1. Mg2SiSe6S in R3, #146: PBE+D3(BJ) lattice constant a 6.385 Å, lattice constant c 19.66 Å, density 4.181 g/cm³, mean distance to the nearest neighbour 2.326 Å, mean spacing of the layers 6.554 Å
2. anatase-type zirconium oxide(110) surface in I41/amd, #141, 5.7-Å-thick slab: HSE06@PBE computed band gap 5.8 eV [experiment: bulk ZrO2 (phase not stated): band gap = 5.83 eV]
3. InGaSe2 in P63mc, #186, two-dimensional (2D) nanosheet, 2-layer slab: PBE+D3(BJ) (remark: doubtful) electron affinity 4.7 eV
4. NbWB2 in Amm2, (010) surface, 9.6 Å film: LDA surface energy 4.3 J/m²
5. KAg2AsO4(100) surface in I-42m, #121, 8.8-Å-thick slab: revPBE+D3(BJ) electron affinity 4.3 eV
6. aluminium antimonide(110) surface in F-43m, #216, 17.6-Å-thick slab: GGA-PBE electron affinity 4.1 eV [experiment: electron affinity = 3.65 eV (single crystal, (110) face, photoelectric threshold minus gap)]
7. ZrTi3VN5(110) surface in I4mm, #107, 4.3-Å-thick slab: GGA-PBE net moment 0.1 μB per atom
8. CuAu-ordered Ga2SbAs, neutral missing Sb atom, 32 atoms per supercell, pure elements as reference: PBE+D3(BJ) (remark: doubtful: it includes the strain energy of another functional's geometry) defect formation energy 2.5 eV
9. CaIn2(11-20) surface in P63/mmc, #194, 9.7-Å-thick slab: LDA (remark: doubtful) density of states within about 0.2 eV of the Fermi level 0.592 states/eV per atom
10. Ge5Si(11-20) surface in P3m1, #156, slab thickness 6.1 Å, H-passivated: RPBE ionization potential 4.6 eV
11. β-gallia(100) surface in C2/m, #12, 6.1-Å-thick slab: GGA-PBE surface energy 0.4 J/m²
12. 4H-zinc monoselenide in P63mc, #186: r²SCAN energy of formation -0.8 eV per atom [experiment: ZnSe (F-43m): formation enthalpy = -160 kJ/mol (298 K, thermochemical tables)]
13. YSc2InN4 in Pmm2, #25: GGA-PBEsol volume 12 Å³ per atom
14. SnSi2(100) surface in I-4m2, #119, slab thickness 8.3 Å, H-passivated: GGA-PBE computed band gap 0.8 eV
15. YLuCl6 in C2, #5, two-dimensional (2D) nanosheet, 2-layer slab: vdW-DF-cx computed smallest direct gap 4.755 eV
16. Ca2NI(11-20) surface in R-3m, #166, 5.6-Å-thick slab: MACE-MPA-0 (machine-learned potential) surface energy 0.6 J/m²
17. titanium monoboride(001) surface in Pnma, #62, 6.8-Å-thick slab: LDA density of states within about 0.2 eV of the Fermi level 0.826 states/eV per atom
18. Sc3Ga2N5(001) surface in C2/m, #12, 19.7-Å-thick slab: GGA-PBEsol electron affinity 4.2 eV
19. W2MoSi6(100) surface in C2/m, #12, 11.8-Å-thick slab: PET-MAD-S 1.6 (machine-learned potential) surface energy 2.5 J/m²
20. SnCdSSe in R3m, sheet, 2 layers: rVV10 (remark: doubtful) electron affinity 4.6 eV
21. ScAl3N4 in Pmm2, #25, neutral missing Sc atom, cell size N_atoms = 32: GGA-PBE (remark: doubtful) largest spin moment on one atom 0.445 μB
22. rhombohedral molybdenum(IV) sulfide, two-dimensional (2D) nanosheet, 4-layer slab: r2SCAN+D3(BJ)-ATM (remark: doubtful) ionization potential 5.4 eV [experiment: MoS2 (2H monolayer, P63/mmc): ionisation energy = 6.02 eV (monolayer, UPS)]
23. Mo in Im-3m: GGA-PBE lattice constant a 3.159 Å, density 10.10 g/cm³, mean distance to the nearest neighbour 2.736 Å, shortest distance between two atoms 2.736 Å [experiment: a = 3.147 Å (bcc, powder, 298 K, filings annealed 1000 C for 3 h), density = 10.2 g/cm³ (cubic)]
24. Ca8Bi3SbO2 in Amm2, #38: r²SCAN energy of formation -1.8 eV per atom
25. TiPtSe4 in P-3m1, #164, Sb atom occupying a Pt lattice site, sublattice concentration 1/6: PBE+D3(BJ) lattice constant a 3.642 Å, lattice constant c 22.10 Å, mean distance from the doped site to its 6 nearest neighbours 2.677 Å, change in volume per atom 2.277 %
26. rock-salt GaAs in Fm-3m: GGA-PBE bulk modulus 71 GPa [experiment: GaAs (zincblende, F-43m): bulk modulus = 74.8 GPa]
27. titanium disulphide(110) surface in I-42d, #122, 7.6-Å-thick slab: HSE (remark: doubtful: the cells may differ in a second way, such as a distortion that only some of them made, so their differences needn't come from the stated change) computed band gap 1.9 eV [experiment: bulk TiS2 (C6 (CdI2 type), P-3m1): optical gap = 0.7 eV (298 K, near-stoichiometric, slightly Ti-rich)]
28. Al5BP6 in P31m, #157: vdW-DF2 energy of mixing from BP and AlP in the P63mc structure 78.69 meV/atom
29. InAlS3 in R3c: PET-OMat-S (machine-learned potential) volume 20 Å³ per atom
30. L1₁-ordered PtCu, neutral N in an interstitial position, cell size N_atoms = 32: GGA-PBE largest shift of a host atom 0.138 Å
31. PbFCl-type BaFBr, neutral interstitial Br, cell size N_atoms = 24: GGA-PBEsol computed widest gap near the Fermi level 2.972 eV, computed gap between filled and empty levels 0.000 eV [experiment: undoped BaFBr (P4/nmm): band gap = 8.3 eV (excitation spectrum threshold)]
32. InGaSSe, Pb atom occupying an In lattice site in a sheet, sublattice concentration 1/9: HSE (remark: doubtful) electron affinity 4.6 eV